Pt4CoRuCu8 [P2/m]; SOGGA; magnetic moment: 0.13 μB/atom
CuIn3Sb2Te2 [P-4m2]; PET-OMAD-S (machine-learned potential); volume: 32.1 Å³/atom
MgNi2Si2 [Cmcm]; DFT-PBEsol; volume: 13.9 Å³/atom
Sr2ScNbO6 [I4/m], on the lattice of Sr2FeNbO6; DFT-r2SCAN; computed smallest direct gap: 3.683 eV
InAlBAs3 [P3m1], P3m1 order with 50% unlike pairs; DFT-r2SCAN; density: 4.878 g/cm³; mean distance to the nearest neighbour: 2.264 Å; lattice constant a: 7.827 Å; lattice constant c: 9.685 Å
Ca4AgTiN2 [Amm2]; SOGGA (remark: doubtful: it includes the strain energy of another functional's geometry); formation energy: -0.32 eV/atom
RbNaMnH6 [F-43m]; DFT-PBEsol; lowest optical phonon at the zone centre (negative if imaginary): -286.1 cm⁻¹
Sc2SiSe [R-3m], on the lattice of Sc2SiS; DFT-HSE06; computed band gap: 0.00 eV
Ir3Cd7 [Im-3m], -1.5% biaxial strain in the (111) plane, other dimensions held; CHGNet 0.3.0 (machine-learned potential); energy relative to the unstrained cell: 4.886 meV/atom; mean in-plane stress, positive in tension: -2.759 GPa
C5FeO5 [C2/c], at 3 GPa; HSE06+D3; lattice constant a: 11.09 Å; lattice constant b: 6.383 Å; lattice constant c: 8.720 Å; density: 2.224 g/cm³; mean distance to the nearest neighbour: 1.200 Å; shortest distance from C to its first shell of neighbours: 1.140 Å [experiment: C5FeO5 (C2/c): a = 11.71, b = 6.8, c = 9.28 Å (X-ray diffraction, on the paper's own axes)]
antifluorite Rb2O, at 2 GPa; DSH+SOC; computed band gap: 4.60 eV
BNH2 [P43212], at 1.5 GPa; rVV10 (remark: without LO-TO splitting); highest zone-center phonon: 3475 cm-1 [experiment: BNH2 (P43212) at ambient pressure: highest zone-centre phonon 3442 cm⁻¹ (105 K, ATR infrared spectroscopy)]